With r2SCAN+D3(BJ), we obtain for HfSn2S4Se2 (space group No. 8) (remark: without LO-TO splitting) a highest Γ-point phonon frequency of 329 cm-1. Calculations on HfSn2PtS8 (space group No. 12) with SevenNet-0 (machine-learned potential) (remark: without LO-TO splitting) yield a highest Γ-point phonon frequency of 320 cm-1. Calculations on TaCo3S4 (space group No. 215) (on the lattice of VCo3S4) with r2SCAN yield a lowest zone-centre optic mode frequency (negative when imaginary) of 109.1 cm-1. Calculations on Mg4SiGeO8 (space group No. 156) with r2SCAN-L yield a volume per atom of 10.6 Å³ per atom. With MACE-MPA-0 (machine-learned potential), we obtain for CuHg2AlTe4 (space group Cm) a lowest zone-centre optic mode frequency (negative when imaginary) of 21.74 cm-1. Calculations on Ca4Zn (space group No. 87) with PBEsol yield a lowest zone-centre optic mode frequency (negative when imaginary) of 84.73 cm-1. With r2SCAN+D3(BJ), we obtain for YSbOS2 (space group P4/nmm) a volume per atom of 20.2 Å³ per atom. With r2SCAN+rVV10, we obtain for CrMoNi8 (space group P4/m) a formation enthalpy of 0.03 eV per atom. Calculations on full-Heusler Co2FeAl with optB88-vdW yield a N(E) within ~0.2 eV of EF of 0.289 states/eV per atom, an average Fermi velocity of 5.893 10⁵ m/s, a DOS spin polarization near EF of 48.10 % and a largest atomic spin magnetic moment of 2.693 Bohr magnetons. When CoFe0.5Al0.5 (Pm-3m) is measured, the ordered moment is 2.68 μB (film, 10 nm, for Fe, 300 K, XMCD sum rules). With r2SCAN, we obtain for rock-salt InN (space group Fm-3m) a highest Γ-point phonon frequency of the simulation cell of 500.3 cm-1. With LDA, we obtain for TiMoSSe3 (space group No. 156) (+1.6% biaxial strain in the (0001) plane, other dimensions held) a N(E) within ~0.2 eV of EF of 0.365 states/eV per atom, an E_strained − E_unstrained of 6.759 meV/atom and a ⟨σ∥⟩ (tension positive) of 3.317 GPa. With MS2, we obtain for KNa2P (space group No. 59) (remark: doubtful: it includes the strain energy of another functional's geometry) a formation enthalpy of -0.35 eV per atom. With SCAN+rVV10, we obtain for Heusler VNi2Al a volume per atom of 11.7 Å³ per atom. Calculations on LaZnSi (space group No. 187) with PBEsol yield a N(E) within ~0.2 eV of EF of 0.886 states/eV per atom and an average Fermi velocity of 2.869 10⁵ m/s. Calculations on In3PAs2 (space group No. 186) with PBEsol (remark: without LO-TO splitting) yield a highest Γ-point phonon frequency of 314 cm-1. With PET-MAD-S 1.6 (machine-learned potential), we obtain for LaInF6 (space group No. 225) (-1% biaxial strain in the (001) plane) an E_strained − E_unstrained of 2.865 meV/atom and a ⟨σ∥⟩ (tension positive) of -2.154 GPa. Calculations on AgZnAsO4 (space group No. 82) (+1.5% biaxial strain in the (001) plane, other dimensions held) with MACE-MPA-0 (machine-learned potential) yield an E_strained − E_unstrained of 2.662 meV/atom and a ⟨σ∥⟩ (tension positive) of 1.770 GPa. With r2SCAN, we obtain for InAl2NP2 (space group No. 156) (at 8 GPa) a change in cell volume of -6.636 %. Calculations on C6H4ClNO2 (space group No. 1) with HSE06+D3(BJ) yield a volume per atom of 11.2 Å³ per atom. Measurements on it find a volume of 11.08 Å³/atom (90 K, diffraction). With PBEsol, we obtain for La2Pd2SnAs (space group P-6m2) (at 2 GPa) a volume per atom of 22.8 Å³ per atom. With PBEsol, we obtain for Zr2AuAg (space group No. 65) (remark: without LO-TO splitting) a highest Γ-point phonon frequency of 210 cm-1. Calculations on Si6CSn2Ge3 (space group C2) with HSE06 yield a volume per atom of 20.6 Å³ per atom. Calculations on Au2AgSn2 (space group P3m1) with BLYP (remark: doubtful: it relaxed to a cell whose proportions differ from the given one's by over 8%) yield a N(E) within ~0.2 eV of EF of 0.432 states/eV per atom. With PBEsol+DMFT, we obtain for Mg2Sc2Pd (space group No. 139) a largest screened d-shell local moment in the paramagnetic phase of 0.021 Bohr magnetons, a largest instantaneous d-shell magnetic moment of 0.749 Bohr magnetons and a ratio of the quasiparticle effective mass to the band mass of 1.003. With PBEsol, we obtain for barium molybdate(VI) (space group No. 88) (on the lattice of PbMoO4) a computed smallest direct gap of 4.048 eV. Experiment gives unstrained BaMoO4 (scheelite, I41/a) an optical gap of 4.3 eV (powder, solid-state synthesis at 900 C, crystallite size 154 nm, UV-Vis absorption). Calculations on AgIn2AlF6 (space group No. 225) with r2SCAN yield a volume per atom of 15.3 Å³ per atom. Calculations on Ta2PtPd (space group No. 65) (+1% biaxial strain in the (001) plane) with PET-OMat-S (machine-learned potential) yield a volume per atom of 16.6 Å³ per atom. With LDA, we obtain for ZnAl2GeN4 (space group No. 6) a formation enthalpy of -1.04 eV per atom. Calculations on BaAu2 (space group No. 191) with MS-B86bl yield a volume per atom of 28.7 Å³ per atom. Experiment gives it a volume of 27.44 Å³/atom (diffraction). Calculations on HfReSi (space group No. 189) with TPSS yield a N(E) within ~0.2 eV of EF of 0.262 states/eV per atom. Calculations on GaAl2P3 (space group No. 71) with PBEsol yield a Debye characteristic temperature from elastic data of 425.6 K. With PBEsol, we obtain for Nb3Co2Cu (space group P-3m1) (+1% uniaxial strain along [11-20]) a volume per atom of 14.0 Å³ per atom.